Computed values

In experiments on PdAs2 (pyrite, Pa-3), the density is 7.93 g/cm³ (single crystal, calculated from the measured unit cell). DFT (r2SCAN) predicts that PdAs2 (space group Pnnm) has a D$_{calc}$ of 7.53 g cm⁻³, a signed distance to the hull of all other phases (positive above) of 22 meV per atom, a cohesive energy of 3.60 eV atom⁻¹ and a density of states at the Fermi energy of 0.26 per eV per atom.
DFT (r2SCAN) predicts that the (112) face of tetragonal Li$_2$GeP$_2$ (space group I$\bar{4}$2d) (remark: may be polar) has a γ$_{surf}$ of 0.58 J/m^2.
DFT (r2SCAN) predicts that NaVO2 (space group R-3m) has a modulus of rigidity of 85 GPa and a Young's modulus E of 208 GPa.
r2SCAN+rVV10 gives trigonal In$_3$AsTe$_2$ (space group P$\bar{3}$m1) a D$_{calc}$ of 6.92 g cm⁻³, a signed distance to the hull of all other phases (positive above) of 68 meV per atom, a cohesive energy of 3.01 eV atom⁻¹ and a density of states at the Fermi energy of 0.26 per eV per atom.
r2SCAN+rVV10 predicts that monoclinic Pd$_2$P$_3$S (space group C2/c) has a modulus of rigidity of 36 GPa and a Young's modulus E of 96 GPa.
In experiments on TeO2 (alpha-TeO2 (paratellurite), P41212), the smallest direct gap is 3.79 eV (powder, diffuse reflectance spectroscopy). hybrid DFT (HSE06) gives TeO2 (space group P212121) a calculated lowest direct bandgap of 4.41 eV.
r2SCAN+rVV10 predicts that cubic NiHg$_4$As$_4$P$_6$ (space group F$\bar{4}$3m) has a D$_{calc}$ of 7.04 g cm⁻³, a signed distance to the hull of all other phases (positive above) of 122 meV per atom, a cohesive energy of 2.73 eV atom⁻¹ and a density of states at the Fermi energy of 0.01 per eV per atom.
DFT (r2SCAN) gives NaTaSe2 (space group P63/mmc) a volume per atom of 20.2 Å³/atom.